First-principles data

When silver (Ag) is calculated with DFT (PBEsol), the second-order elastic constant C44 is 53.24 GPa, the Poisson's ratio (Voigt–Reuss–Hill average) is 0.366, the aggregate compressional wave velocity V_P is 3.916 km/s, the v_t (polycrystal) is 1.800 km/s and the Debye temperature from elastic constants is 236.6 K. Experimentally, it has a C44 of 45.5 GPa (single crystal, 298 K), a Poisson's ratio of 0.37 (fcc), a longitudinal speed of sound of 3704 m/s (293 K), a transverse speed of sound of 1590 m/s (from measured elastic properties) and a Debye temperature of 227 K (from the heat capacity).

We ran MACE-MPA-0 (machine-learned potential) on LaB5C [P4mm] and found that its second-order elastic constant C44 is 79.06 GPa.